Computed values

LDA run on TiMoS4 (space group P-6m2, #187), +1.5% uniaxial strain along [1-100], other dimensions held finished: strain energy E_s = 2.524 meV atom⁻¹, σ (uniaxial, tension positive) = 3.015 GPa
PET-OMat-S (machine-learned potential) run on Zn2SSe (space group P-4m2, #115) finished: V/N = 22 Å³/atom
PET-MAD-S 1.6 (machine-learned potential) run on CdHgTe2 (space group P-4m2, #115), -2% uniaxial strain along [100] finished: softest optical mode frequency at q = 0 (negative if unstable) = 15.91 cm-1
PBE run on AgCuHgI4 (space group P222), +2.4% biaxial strain in the (100) plane finished: softest optical mode frequency at q = 0 (negative if unstable) = 27.94 cm-1
PBEsol run on Ni4TiSiO8 (space group F-43m, #216), +1.6% uniaxial strain along [001], other dimensions held finished: net magnetic moment μ = 0.6 μB per atom
PBEsol run on Ti2BiAlO6 (space group P4/mmm, #123) finished: V/N = 12 Å³/atom
PET-OMAD-S (machine-learned potential) run on Ga2AlP3 (space group Cm), Cm order with 44% unlike pairs finished: V/N = 20 Å³/atom
PBE+D3(BJ) run on Tl4Ga4S3Se5 (space group P3m1), -1% biaxial strain in the (0001) plane (remark: doubtful: the gap is so narrow that the bands may be inverted) finished: m_h* (harmonic average over directions) = 0.404 mₑ
PBE+D3 run on SnS2 (space group Fd-3m) finished: bulk modulus K = 41 GPa; vs measured: SnS2 (berndtite, P-3m1): bulk modulus 29 GPa (single crystal, isothermal, linear P-V fit to 5 GPa, static compression)
MACE-MPA-0 (machine-learned potential) run on Hf2SC MAX phase finished: formation energy = -1.4 eV per atom
PBE run on Sc3InN4 (space group Pm-3m, #221), -2.4% biaxial strain in the (001) plane (remark: doubtful: the gap is so narrow that the bands may be inverted) finished: m_h* (harmonic average over directions) = 0.525 mₑ
PBEsol run on ScZnGaO4 (space group R3m) finished: D_calc = 4.980 g/cc, ⟨d_NN⟩ = 1.991 Å, cell length a = 3.285 Å, lattice parameter c = 26.12 Å, Ga-site bond length averaged over the 6 nearest neighbours = 2.109 Å
MACE-MPA-0 (machine-learned potential) run on Au4SnSiSb4 (space group Amm2, #38) (remark: doubtful: it relaxed to a cell whose proportions differ from the given one's by over 8%) finished: softest optical mode frequency at q = 0 (negative if unstable) = 16.31 cm-1
r2SCAN run on AlIn3 (space group Pm-3m) finished: V/N = 24 Å³/atom
PBE run on beta-Co finished: net magnetic moment μ = 1.6 μB per atom; vs measured: saturation moment per atom 1.75 μB (fcc)
MACE-MPA-0 (machine-learned potential) run on Ga3AlO6 (space group R3), +2% biaxial strain in the (0001) plane finished: strain energy E_s = 10.62 meV atom⁻¹, average in-plane stress (tensile positive) = 8.568 GPa
SCAN run on CrTiCN (space group Cm, #8) finished: net magnetic moment μ = 0.0 μB per atom
EAM (force field) run on FeCo2Pd (space group P-6m2, #187) (remark: without LO-TO splitting) finished: highest optical phonon frequency at Γ = 291 cm-1
PBEsol run on Ag2PbGeSe4 (space group I-4, #82) finished: formation energy = -0.2 eV per atom
r2SCAN run on ZnSiN2 (space group P-6m2) finished: density of states within about 0.2 eV of the Fermi energy = 0.256 states/eV per atom, mean Fermi velocity ⟨v_F⟩ = 5.111 10⁵ m/s
HSE06@PBE run on SnMgSTe (space group R3m, #160), -1% biaxial strain in the (0001) plane finished: theoretical lowest direct bandgap = 1.327 eV
GFN1-xTB (tight binding) run on zinc-blende AlAs (space group F-43m), +0.8% biaxial strain in the (110) plane finished: V/N = 22 Å³/atom; vs measured: unstrained AlAs (F-43m): volume 22.67 Å³/atom (diffraction)
PBEsol run on zinc-blende AlP (space group F-43m, #216) finished: V/N = 20 Å³/atom
PBE run on TaSbO5 (space group Pm, #6) (remark: without LO-TO splitting) finished: highest optical phonon frequency at Γ = 847 cm-1
PET-MAD-S 1.6 (machine-learned potential) run on Ru2PtAg (space group P3m1, #156), at 8 GPa finished: V/N = 14 Å³/atom
PBE+D3 run on In2Ga3As5 (space group C2, #5), -2.4% uniaxial strain along [100] finished: strain energy E_s = 3.377 meV atom⁻¹, σ (uniaxial, tension positive) = -1.753 GPa
HSE03 run on HfPtSe4, two-dimensional (2D) nanosheet finished: electron affinity (EA) = 4.9 eV
PBE run on SnSSe (space group Imma, #74) finished: formation energy = -0.3 eV per atom
PBE run on Sn3SiC4 (space group Amm2, #38), Ima2 order finished: relative energy vs. P-43m ordering = 32.96 meV atom⁻¹
rev-vdW-DF2 run on PdSe2 (space group P63/mmc, #194) finished: density of states within about 0.2 eV of the Fermi energy = 0.557 states/eV per atom, relative energy (pyrite phase = 0) = 221.7 meV atom⁻¹
PBEsol run on Pb2ZrHfO6 (space group R3m) finished: conduction-band effective mass = 0.35 mₑ
GW (G0W0@PBE) run on ZrTiO4 (space group I-4m2, #119) finished: theoretical band gap = 3.8 eV; vs measured: ZrTiO4 (alloy, Pbcn): band gap 3.65 eV (diffuse reflectance at room temperature)